Computed values

Task: estimate the PBEsol result for NaLiNb<sub>2</sub>O<sub>6</sub> (R3, rhombohedral).
Answer: formation energy -2.59 eV per atom

Task: estimate the PBE result for NaO3 (I4/mcm).
Answer: mean atomic volume 12.8 Å^3/atom
In experiments on NaO3 (Imm2), the volume is 13.33 Å³/atom (diffraction).

Task: estimate the PBE result for GeSi<sub>4</sub>C<sub>5</sub> (R3m, rhombohedral).
Answer: unit-cell edge length a 3.126 Å, lattice parameter c 38.41 Å, mass density 3.756 g/cm^3 and nearest-neighbor distance averaged over all atoms 1.904 Å

Q: What does r2SCAN give for barium calcium tantalate (Ba<sub>3</sub>CaTa<sub>2</sub>O<sub>9</sub>) (P6<sub>3</sub>/mmc, hexagonal)?
A: The mass density is 6.780 g/cm^3, the nearest-neighbor distance averaged over all atoms is 2.167 Å, the unit-cell edge length a is 6.006 Å, the lattice parameter c is 15.02 Å and the average distance from the Ca site to its 6 nearest neighbors is 2.277 Å.

Task: estimate the SevenNet-0 (machine-learned potential) result for Pt<sub>2</sub>Ru<sub>2</sub>GeSi<sub>3</sub> (Pm, monoclinic).
Answer: bulk elastic modulus 126 GPa

Task: estimate the PBE result for marcasite iron disulphide (Pnnm, orthorhombic) (-1.5% (001) biaxial strain).
Answer: mean atomic volume 13.3 Å^3/atom
In the lab, unstrained FeS2 (Pnnm) shows a volume of 13.61 Å³/atom (diffraction).

Task: estimate the PBEsol result for NbMoN<sub>2</sub> (P-3m1, trigonal) (10 GPa).
Answer: density of states within about 0.2 eV of the Fermi energy 0.339 states/eV per atom

Task: estimate the PBE+D3(BJ) result for MoSTe (R3m) (-1.2% biaxial strain in the (0001) plane).
Answer: unit-cell edge length a 3.288 Å, lattice parameter c 19.28 Å, mass density 7.057 g/cm^3, nearest-neighbor distance averaged over all atoms 2.508 Å, minimum first-shell distance around S 2.409 Å and distance from sulfur to the furthest atom in its first coordination sphere 2.409 Å